Q: What does DFT (PBEsol) give for InSnBi (space group F-43m)?
A: The average volume per atom is 32.4 Å^3/atom.

Experiment gives YNbO4 (C2/c) a volume of 12.22 Å³/atom (diffraction).
Task: estimate the optB88-vdW result for tetragonal yttrium niobate.
Answer: average volume per atom 12.5 Å^3/atom

Q: What does SOGGA give for Ge2Sn2SeTe3 (space group P4mm)?
A: The average volume per atom is 26.8 Å^3/atom.

Task: estimate the DFT (PBEsol) result for potassium hexabromoiridate(IV) (space group Fm-3m).
Answer: average volume per atom 29.1 Å^3/atom

Task: estimate the DFT (PBEsol) result for ScGe2TaO8 (space group I-4m2).
Answer: average volume per atom 11.2 Å^3/atom

Task: estimate the HSE12s result for HfZr3Co4Ni4In4 (space group P-43m).
Answer: average volume per atom 15.9 Å^3/atom

Q: What does r2SCAN meta-GGA give for WPd2 (space group Immm)?
A: The average volume per atom is 14.8 Å^3/atom.

Task: estimate the r2SCAN+D3(BJ) result for CaIn2Bi2 (space group P63/mmc).
Answer: average volume per atom 33.7 Å^3/atom

Q: What does SevenNet-l3i5 (machine-learned potential) give for Mg2Sc2Ni (space group Fmmm)?
A: The average volume per atom is 20.2 Å^3/atom.

Q: What does r2SCAN meta-GGA give for Sc4SnC2Se (space group P-6m2)?
A: The average volume per atom is 17.4 Å^3/atom.

Task: estimate the DFT (PBEsol) result for Pt4BiSb3As4 (space group R3).
Answer: average volume per atom 20.4 Å^3/atom

Task: estimate the HSE06 hybrid DFT result for Sc3AsSe2 (space group C2/m).
Answer: average volume per atom 20.3 Å^3/atom

Task: estimate the HSE06 hybrid DFT result for Ba2Zn2SeS3 (space group Pm).
Answer: average volume per atom 32.8 Å^3/atom

Q: What does HSE06 hybrid DFT give for BaSr2TaN3 (space group Amm2)?
A: The average volume per atom is 21.2 Å^3/atom.

Task: estimate the r2SCAN+D3(BJ) result for AlInGa4SeS5 (space group Cm).
Answer: average volume per atom 22.9 Å^3/atom

Q: What does DFT (PBEsol) give for Ba2TiRuO6 (space group Fm-3m)?
A: The average volume per atom is 12.5 Å^3/atom.